Computed values

Crystal	Space group	Case	Theory	Remark	Result	experimental value
AlB4P5	Imm2	-	BEEF-vdW	doubtful	directionally averaged hole effective mass (harmonic mean) 0.384 m₀	-
AgInTe2	Amm2, No. 38	-	SevenNet-l3i5 (machine-learned potential)	-	V/N 35.2 A^3/atom	AgInTe2 (I-42d): volume = 33.02 Å³/atom (diffraction)
ScPd2Cd	Fm-3m, No. 225	-	GGA-PBEsol	-	V/N 16.9 A^3/atom	-
LiHfPd2	Fm-3m, No. 225	at the lattice parameters of MgHfPd2	HSE	-	elastic stiffness coefficient c44 23.49 GPa; Poisson's ratio (Voigt–Reuss–Hill average) 0.415; longitudinal sound velocity v_l (polycrystalline) 3.436 km s⁻¹; transverse elastic wave velocity in the polycrystal 1.312 km s⁻¹; Debye temperature derived from elastic moduli 172.0 K	-
Mo3InC2	P6_3/mmc, No. 194	-	vdW-DF2	doubtful: it includes the strain energy of another functional's geometry	ΔE_f 0.17 eV atom⁻¹	-
Au3Sn	Fm-3m, No. 225	-	N12-SX	-	calculated energy band gap 0.00 eV	-
Cs2TlCl3	Immm, No. 71	-	r²SCAN	-	conduction-band effective mass 0.72 m₀	-
In2Ga2B4AsP7	P1, No. 1	P1 ordered phase, 26% dissimilar pairs	GW (G₀W₀@HSE06)	doubtful: a label or description may not fit the structure that was computed	calculated energy band gap 1.01 eV	-